First-principles data

DFT-PBEsol predicts that a sheet of AlSe (+1.5% uniaxial strain along a shortest lattice vector, other dimensions held) has an electron band mass of 0.33 m0. rSCAN gives TiV$_3$O$_8$ (titanium vanadium oxide) (space group Cm) (-3.6% biaxial strain in the (001) plane) a DOS within ~0.4 eV of E$_F$ of 0.255 states/eV per atom, a near-E$_F$ spin polarization of 99.68 % and a largest local magnetic moment (spin contribution) of 1.232 μ_B. Measurements on GaP (P63mc) find a band gap of 2.19 eV (nanostructure, film, 10 K, photoluminescence excitation). DFT-PBE gives wurtzite GaP (space group P6$_3$mc) a computed minimum vertical band gap of 1.286 eV. Experimentally, unstrained KSrCO3F (P-6m2) has an optical gap of 6.36 eV (single crystal, UV transmission cut-off wavelength). PBE0@PBE predicts that KSrCO$_3$F (space group P$\bar{6}$m2) (+2% biaxial strain in the (11-20) plane) has a computed E$_g$ of 6.50 eV. DFT (LDA) predicts that ZrSi$_3$ (zirconium silicide) (space group I4/mmm) (remark: doubtful) has an average v$_F$ of 5.428 10⁵ m/s. PET-MAD-S 1.6 (machine-learned potential) gives VNbCP (space group P$\bar{6}$m2) a formation energy per atom of -0.83 eV/atom. rev-vdW-DF2 predicts that SnPbSSe (space group Pm) (-0.75% uniaxial strain along [010]) has an electron band mass of 0.21 m0. PET-OMat-S (machine-learned potential) predicts that ZrPb intermetallic (space group Pm$\bar{3}$m) has a V/N of 24.1 Å3/atom. When Li2SrNb2O7 (I4/mmm) is measured, a = 3.958, c = 18.011 Å (diffraction). DFT-PBE gives Li2SrNb2O7 (space group I4/mmm) a lattice parameter a of 3.979 angstrom, a c of 18.35 angstrom, a ρ of 4.564 g/cc, a nearest-neighbor distance averaged over all atoms of 2.046 angstrom, a distance from niobium to the closest atom in its first coordination shell of 1.881 angstrom and a first-shell Nb bond distance (max.) of 2.111 angstrom. DFT-PBEsol gives Cs$_2$Pb$_2$Br$_5$I (space group Cmmm) (+1.6% biaxial strain in the (010) plane) a first-shell I bond distance (max.) of 3.117 angstrom and a lattice strain perpendicular to the (010) planes of -0.415 %. GFN1-xTB (tight binding) gives Ti$_7$NbN$_8$ (titanium niobium nitride) (space group C2/m) (+2% uniaxial strain along [100]) a V/N of 8.7 Å3/atom. SevenNet-l3i5 (machine-learned potential) gives Al$_2$GaP$_3$ (aluminum gallium phosphide) (space group P3m1) a formation energy per atom of -0.57 eV/atom.